First-principles data

- CrNbCN (space group P4/mmm): MACE-MPA-0 (machine-learned potential) (remark: not the ground state) lowest Γ-point phonon frequency excluding acoustic modes (imaginary reported as negative) -133.0 cm^-1
- HgZnPI (space group Pmm2), +2% biaxial strain in the (001) plane: PET-OMAD-S (machine-learned potential) total energy per atom referenced to zero strain 4.892 meV atom⁻¹, average of the two in-plane principal stresses (tension taken as positive) 1.384 GPa
- zinc blende GaAs (space group F-43m, No. 216), +2% [110] uniaxial strain: DFT (PBE) cell volume per atom 24 A^3/atom [experiment: unstrained GaAs (F-43m): volume = 22.59 Å³/atom (diffraction)]
- sodium tantalum niobium oxide Na₃TaNb₂O₉ (space group Amm2, No. 38): DFT (PBEsol) ρ 5.202 g cm⁻³, mean nearest-neighbour distance 2.036 Å, lattice constant a 11.77 Å, b lattice parameter 5.590 Å, c-axis length 5.625 Å, average nearest-neighbor distance at the 12-coordinate Na site 2.802 Å
- gallium aluminum phosphide GaAlP₂ (space group R3m, No. 160): DFT (PBEsol) lowest Γ-point phonon frequency excluding acoustic modes (imaginary reported as negative) 77.16 cm^-1
- cadmium sulfide CdS (space group P6₃mc, No. 186): PBE+U direction-averaged hole mass mh (harmonic mean) 0.323 mₑ [experiment: CdS (phase not stated): hole mass = 0.8 m_e (weighted average)]
- sodium niobium oxide NaNbO₃ (space group R3c, No. 161): DFT (PBE) isotropic shear modulus μ (Hill approximation) 41.74 GPa, VRH Young's modulus 110.0 GPa, single-crystal elastic constant C11 188.5 GPa, single-crystal elastic constant C12 65.98 GPa, single-crystal elastic constant C13 55.94 GPa, single-crystal elastic constant C33 175.2 GPa
- LaOH (space group Fddd, No. 70), at a pressure of 9 GPa: DFT (PBE) calculated bandgap 2.1 eV